tetragonal LaCaBa₁₀ (space group I4/mmm) / rMS-RPBEl / atomic volume 62.7 Å^3/atom
monoclinic HgAu₂GeS₂Se₂ (space group C2) / LDA / atomic volume 22.5 Å^3/atom
orthorhombic magnesium orthogermanate (space group Imma), at 12 GPa / GGA-PBEsol / atomic volume 9.6 Å^3/atom; vs measured: Mg2GeO4 (Fd-3m) at ambient pressure: volume 10.01 Å³/atom (diffraction)
cubic IrW₃ (space group Pm3̄n) / PET-OMAD-S (machine-learned potential) / atomic volume 15.3 Å^3/atom